crystal & symmetry & functional & remark & volume [Å³ per atom] & expt. \\
\hline
MnTe & Fm-3m & PET-OMat-S (machine-learned potential) & not the ground state & 23.9 & MnTe (P63/mmc): volume 26.62 Å³/atom (diffraction) \\